Calculations on MoNb3Ru2 (space group P4/mmm) with PBEsol yield a Voigt–Reuss–Hill shear modulus of 78.10 GPa, an E_VRH of 212.0 GPa, a c11 of 339.3 GPa, a c12 of 221.2 GPa, a c13 of 181.7 GPa and a c33 of 383.7 GPa.
Calculations on C2N2Zn (space group I-42d) (pressurized to 8 GPa) with HSE06+BSE (remark: doubtful: the result may have an error that comes from the set-up or the analysis) yield an EX (lowest bright state) of 5.267 eV.
Calculations on CdHg3S2Te2 (space group R3m) (+1% [1-100] uniaxial strain) with Stillinger-Weber (force field) yield a volume per atom of 29.2 Å3/atom.
With MACE-MPA-0 (machine-learned potential), we obtain for Fe2PdRh5 (space group I4/mmm) a volume per atom of 14.1 Å3/atom.
Calculations on C2Hf3S2Ti (space group P-3m1) ((0001) biaxial strain, ε∥ = +2.4%, ε⊥ = 0) with r2SCAN yield a mean nearest-neighbour distance of 2.381 Å, a minimum first-shell distance around Ti of 2.236 Å and a longest Ti bond length in the first coordination shell of 2.236 Å.
With PET-OMat-S (machine-learned potential), we obtain for AlCo3Sc2 (space group P63/mmc) (fixed Sc2Co3In cell) (remark: doubtful: it relaxed to a cell whose proportions differ from the given one's by over 8%) a c44 of 24.50 GPa and a Poisson's ratio (Hill) of 0.320.
With LDA, we obtain for Mn2Co4AlGe (space group P4/mmm) (+1.5% uniaxial strain along [001]) a total magnetic moment per atom of 1.13 μB/atom.
With M06-SX, we obtain for CaMn2O5 (space group Pmmn) (+2% uniaxial strain along [001]) a total magnetic moment per atom of 0.00 μB/atom.
Calculations on FePd3Pt4 (space group I4/mmm) with PBEsol yield a heat of formation of -0.11 eV atom⁻¹.
With PBEsol, we obtain for GaInP2 (space group P3m1) (-1.5% isotropic strain within the (0001) plane) an electron effective mass m* of 0.16 m_e. Experimentally, GaInP2 (alloy, F-43m) has an electron mass of 0.092 m_e (film, optically detected cyclotron resonance).
Calculations on Al2Cr2C3 (space group C2/m) with RPA@r2SCAN yield a heat of formation of 0.11 eV atom⁻¹.
With SCAN+rVV10, we obtain for AsC2Hf4S (space group P-6m2) (uniaxially strained by +1% along [0001], zero transverse strain) a DOS within ~0.2 eV of EF of 0.316 states/eV per atom.